Simulation summary

| compound | symmetry | system | method | remark | result | lab value |
|---|---|---|---|---|---|---|
| ZnBaOS | P3m1 | Cl atom occupying an O lattice site, 1 in 9 | LAK | doubtful: it includes the strain energy of another functional's geometry | energy of substitution 3.02 eV | - |
| HfFePtAl | F-43m | Zn substituting for Al, 1 in 8 | r2SCAN | - | energy of substitution 1.03 eV | - |
| TiO2-II | Pbcn | Co substituting for Ti, 25% Co | r2SCAN | - | total spin magnetic moment of the cell 1 Bohr magnetons; max. atomic spin moment m_s 0.722 Bohr magnetons | - |
| KNa2CrO4 | I-42m | Ba substituting for K, 1 in 4 | AM05 | doubtful: it includes the strain energy of another functional's geometry | energy of substitution -1.54 eV | - |
| PtHf₂Se₄Te₂ | Cm | - | rev-vdW-DF2 | - | cell volume per atom 25.3 Å³ per atom | - |
| Sn₃ZnAg₄Sr₂ | P-4m2 | neutral vacant Ag site (site 2 of 3), 30-atom cell, from the pure elements | HSE06 | doubtful: it includes the strain energy of another functional's geometry | energy of formation 0.76 eV | - |
| Zn₂Mg₂Se₃Te | Cm | (010) surface plane, 4.2 Å film | HISS | - | calculated smallest direct gap 3.982 eV | - |
| VMo₂ZrS₈ | Pmm2 | - | MS-B86bl | - | electronic DOS in a window of about ±0.4 eV centered on the Fermi energy 0.498 states/eV per atom | - |
| Ta2MoAlN2 | P21/m | W substituting for Ta (site 1 of 2), 1 in 8 | r2SCAN+SOC | - | electronic DOS in a window of about ±0.4 eV centered on the Fermi energy 0.378 states/eV per atom | - |
| Al₈Fe₄Lu | I4/mmm | - | vdW-DF2 | - | electronic DOS in a window of about ±0.4 eV centered on the Fermi energy 0.596 states/eV per atom; spin polarisation of the electronic states near the Fermi level -14.85 %; max. atomic spin moment m_s 1.198 Bohr magnetons | ordered moment = 1.3 μB (for Fe) |
| VNb₇ | I4/mmm | neutral vacant Nb site (next to 13 Nb and 1 V), 32-atom cell, V-rich | PBEsol | - | energy of formation 2.78 eV | - |
| PdO₂F₂ | P-1 | neutral vacant O site (site 1 of 2), 30-atom cell, from the pure elements | HSE06 | doubtful: it includes the strain energy of another functional's geometry | energy of formation 0.52 eV | - |